Q: What does PBE+U give for BaMnSb2 [I4/mmm] (at 1.5 GPa)?
A: The net magnetization is 0.0 μB per atom.

Q: What does r2SCAN+D3(BJ) give for BiSb<sub>3</sub>SeTe<sub>5</sub> [No. 8]?
A: The electron effective mass is 0.13 mₑ.

Q: What does PBEsol give for Co<sub>2</sub>ZnC [No. 225]?
A: The mean atomic volume is 9 Å^3/atom.

Experiment gives GaAs (F-43m) a volume of 22.59 Å³/atom (diffraction).
Task: estimate the LDA result for B1 GaAs.
Answer: mean atomic volume 18 Å^3/atom